Ga7AlSe5S3 in P3m1, at 1 GPa by MACE-MPA-0+D3(BJ) (machine-learned potential) => V/N 22.9 Å³/atom
Hg2Be3S4Se in I-4m2 by PBEsol => V/N 18.7 Å³/atom
C6H4ClNO in #4, at 0.5 GPa by PET-OMat-S+D3(BJ) (machine-learned potential) (remark: doubtful: it relaxed to a cell whose proportions differ from the given one's by over 8%) => V/N 10.7 Å³/atom
HfSn4S4Se6 in #156 by optPBE-vdW => V/N 26.2 Å³/atom
CBrN in R3m by rVV10 => V/N 21.2 Å³/atom
Y6HgIn5 in #65 by MACE-MPA-0 (machine-learned potential) => V/N 26.8 Å³/atom
K2CuAuI6 in #139 by r2SCAN => V/N 39.3 Å³/atom
A15 V3Ir in #223 by PBEsol => V/N 13.3 Å³/atom [expt.: volume = 13.70 Å³/atom (diffraction)]
HfSn2TiS8 in #12, +1.2% biaxial strain in the (001) plane by optPBE-vdW => V/N 23.6 Å³/atom
BaTl2Se2O8 in #166 by SevenNet-0 (machine-learned potential) => V/N 18.5 Å³/atom
C10H4F3NO2S in P21/c, at 8 GPa by PET-OMat-S+D3(BJ) (machine-learned potential) => V/N 8.6 Å³/atom [expt.: C10H4F3NO2S (P21/c) at ambient pressure: volume = 11.35 Å³/atom (120 K, diffraction)]
Au2SnSb in #123, -0.8% uniaxial strain along [110] by PBEsol => V/N 22.4 Å³/atom